Calculated properties

Li2HOI (Pnma)
functional: DFT (PBE)
atomic volume: 19.6 Å³ per atom
experiment: volume = 19.12 Å³/atom (diffraction)

ordered Si1.5Ge0.5C (No. 156), pressurized to 4.5 GPa
functional: DFT-LDA
mean density of states in a window of roughly ±0.4 eV centred on E_F: 0.206 states/eV per atom

NaVSiO4 (No. 63)
functional: PBE+U
net magnetization: 0.00 μB per atom

InGaPAs (No. 160), +1% (0001) biaxial strain
functional: DFT (PBE)
lattice strain perpendicular to the (0001) planes: -0.478 %